| Compound | Symmetry | Case | Theory | Remark | Result | lab value |
|---|---|---|---|---|---|---|
| CdZn5S4Te2 | P3m1, trigonal | neutral Zn vacancy (V_Zn) (site 5 of 5), 36-atom cell, chemical potentials of the pure elements | r2SCAN+SOC | doubtful: it includes the strain energy of another functional's geometry | formation energy 3.78 eV | - |
| permingeatite (Cu3SbSe4) | - | Ta substituting for Sb (Ta_Sb), 1 of 4 replaced | r2SCAN+SOC | doubtful: it includes the strain energy of another functional's geometry | substitution energy -1.54 eV | - |
| Ba3In2Ge4 | C2/m, monoclinic | (001) surface plane, 17.4 Å thick film | r2SCAN+SOC | - | DOS near EF (about ±0.2 eV) 0.170 states/eV per atom | - |
| Cu9Al2In | Immm | - | HSE06 | - | computed Eg 0.00 eV | - |
| RbAlSbH | R3m, rhombohedral | - | PBEsol | - | bulk modulus 27 GPa | - |
| CrOCl | - | N substituting for O (N_O) in a sheet, 25% N substitution | r2SCAN | - | thickness t measured between outermost atomic centres 5.021 Å; ⟨d⟩ from the doped site to its 4 NNs 1.966 Å; relative change in area per atom 0.875 % | - |
| TaIrAl | P-62m, hexagonal | - | PBEsol | - | lowest optical phonon frequency at Γ (imaginary shown as negative) 98.62 cm-1 | - |
| 1T-TiS2 | P-3m1, trigonal | - | LDA | - | volume 17.3 Å³/atom | volume 19.14 Å³/atom (diffraction) |
| Ag4TeSe2S3 | C2/m | - | r2SCAN | - | R at 589 nm 42.88 %; index of refraction n for 589 nm light 2.891; k at 589 nm 2.260; index of refraction n for 193 nm light 1.287; k at 193 nm 1.641 | - |
| CaFe2Si2 | Fmmm, orthorhombic | - | r2SCAN | - | net spin moment 0.81 Bohr magnetons per atom | - |
| TiTa3Co8 | P-4m2 | Sn substituting for Ta (next to 12 Co and 4 Ta), 1 in 6 | PET-OMat-S (machine-learned potential) | - | substitution energy 0.70 eV | - |
| Zn3PbSe4 | Pm-3m | - | HSE06 | - | bulk modulus 66 GPa | - |
| Cs2SnZn2Te4 | C2/m, monoclinic | (010) surface plane, 6.7 Å thick film | N12-SX | - | computed Eg 1.76 eV | - |
| Fe4Rh5Zn | P4/mmm, tetragonal | - | r2SCAN | - | volume 13.4 Å³/atom | - |
| Zr5TaGe4 | P4/m | - | r2SCAN | - | unit cell dimension a 7.083 Å; lattice parameter c 3.773 Å; density ρ 8.136 g/cm^3; average nearest-neighbor distance 2.688 Å; average distance d_avg from Zr to the 4 nearest atoms 2.789 Å | - |
| HfVO4 | Pmc21 | - | PET-OMat-S (machine-learned potential) | - | bulk modulus 78 GPa | - |
| Fe2PtNi | I4/mmm | (100) surface, 3.6 Å film | r2SCAN+rVV10 | - | DOS near EF (about ±0.2 eV) 0.837 states/eV per atom; degree of spin polarisation around EF -58.79 %; highest spin moment of any atom 3.331 μB | - |
| Cu2Ag2TiTe4 | C2, monoclinic | - | SCAN | doubtful: it includes the strain energy of another functional's geometry | enthalpy of formation -0.31 eV per atom | - |
| ordered HfS1.5Se0.5 | Pm, monoclinic | sheet, number of layers: 1 | r2SCAN+D3(BJ) | - | CBM effective mass 0.43 m₀ | - |
| ordered LaIn0.5Ga0.5 | Fm-3m, cubic | (110) surface plane, 10.8 Å thick film | v2-sregTM | - | electron work function 2.93 eV | - |
| Pt4Cu2Al9 | P3m1, trigonal | neutral Al vacancy (V_Al) (site 8 of 9), periodic cell with 45 atoms | HSE06 | - | DOS near EF (about ±0.4 eV) 0.181 states/eV per atom | - |
| Lu2BiO2 | I4/mmm, tetragonal | - | MACE-MPA-0 (machine-learned potential) | - | enthalpy of formation -2.79 eV per atom | - |
| ordered Mg0.5Hg0.5Te | I-42d, tetragonal | (110) surface plane, 13.7 Å thick film | HSE06 | - | computed Eg 2.01 eV | - |
| HfNb3Mo2N6 | P3m1, trigonal | W substituting for Mo (W_Mo) (site 2 of 2), 1 of 8 replaced | HSE06 | - | DOS near EF (about ±0.4 eV) 0.305 states/eV per atom | - |